Simulation summary

compound	symmetry	case	method	remark	result	experiment
BiO3Sc	C2/m	-	r2SCAN	-	orientationally averaged effective hole mass (harmonic average) 1.915 m₀	-
Ag2Al6Cu	Immm	-	r2SCAN	-	cell parameter a 4.152 Å; unit-cell parameter b 6.042 Å; unit-cell edge length c 12.56 Å; theoretical density 4.648 g/cm³; nearest-neighbor distance averaged over all atoms 2.515 Å	-
Br6CdGe2	C2/m	using the PbGe2Br6 cell parameters	HSE06	-	calculated lowest direct bandgap 3.481 eV; orientationally averaged effective hole mass (harmonic average) 1.167 m₀; median of the energy distribution of optical transitions 6.117 eV	-
CdHg2S5Zn2	R3m	-	HSE06	-	ΔH_f -0.61 eV/atom	-
chromium sulfide chloride	P3m1	pressurized to 4 GPa	rev-vdW-DF2	-	magnetization M 1.00 Bohr magnetons per atom	-
Ga2O6Sn7	C2/m	-	r2SCAN	-	mean density of states in a window of roughly ±0.4 eV centred on E_F 0.209 states/eV per atom	-
Sn2Hg2SeTe3	C2/m	-	PET-MAD-S 1.6 (machine-learned potential)	-	volume 29.2 A^3/atom	-
Bi2O6Zn	Pnnm	-	SCAN	doubtful: it includes the strain energy of another functional's geometry	ΔH_f -0.95 eV/atom	-
O6Pb2RuTa	P4/mmm	pressurized to 5 GPa	LDA	doubtful: the smearing may have much effect on the result	magnetization M 0.00 Bohr magnetons per atom	-
Zr2S3Se	Fmm2	at 12 GPa	rVV10	-	mean density of states in a window of roughly ±0.2 eV centred on E_F 0.450 states/eV per atom	-
C5H9NO6S	P-1	-	r²SCAN+D3(BJ)	doubtful	orientationally averaged effective hole mass (harmonic average) 4.593 m₀	-
GeTi3	Pm-3n	-	AM05	-	optical reflectance for 589 nm light 57.49 %; index of refraction at 589 nm 2.233; extinction coefficient k at 589 nm 3.250; index of refraction at 193 nm 1.861; extinction coefficient k at 193 nm 2.582	-
N4UW	P4/mmm	+1% (001) biaxial strain	HSE06	-	calculated energy band gap 0.00 eV	-
C2In2TiV3	P3m1	-	r2SCAN	-	cell parameter a 3.026 Å; unit-cell edge length c 13.74 Å; theoretical density 6.926 g/cm³; nearest-neighbor distance averaged over all atoms 2.264 Å	-
S4Se2VZr2	P3m1	pressurized to 4 GPa	optPBE-vdW	-	magnetization M 0.09 Bohr magnetons per atom	-
Ba2PbRuS6	P4/mmm	pressurized to 1 GPa	r2SCAN	-	calculated energy band gap 0.00 eV	-
Mo2S2Se4W	Cm	-	HSE06+D3	-	calculated lowest direct bandgap 1.989 eV	-
calcium zirconate	Cmcm	-	MACE-MPA-0+D3(BJ) (machine-learned potential)	-	ΔH_f -3.47 eV/atom	CaZrO3 (Pnma): formation enthalpy -1766.9 kJ/mol (298 K)
PtPdFe3	I4mm	-	r2SCAN	-	magnetization M 1.86 Bohr magnetons per atom	-
Mo8NbW2	C2/m	-2.4% (010) biaxial strain	HSE03	-	volume 15.2 A^3/atom	-
V2FeIr3	Cmmm	-	TM	doubtful	calculated energy band gap 0.00 eV	-
Fe3PtNi2	Pmma	-	PBEsol+DMFT	-	largest persistent d-electron local moment in the paramagnet 2.361 μ_B; maximum instantaneous local moment of a d shell 2.666 μ_B	-
anti-K2NiF4-type Bi2Ca4O	-	+1.5% (100) biaxial strain	HSE06	-	unit-cell edge length c 16.80 Å; theoretical density 5.179 g/cm³; nearest-neighbor distance averaged over all atoms 2.745 Å; shortest Ca–neighbor distance in the first coordination shell 2.355 Å; longest Ca bond length in the first coordination shell 2.750 Å; relative change in the (100) interplanar spacing -0.724 %	unstrained Bi2Ca4O (I4/mmm): c = 16.505 Å
Cu2P2U	P-3m1	-	HSE06	-	calculated energy band gap 0.00 eV	-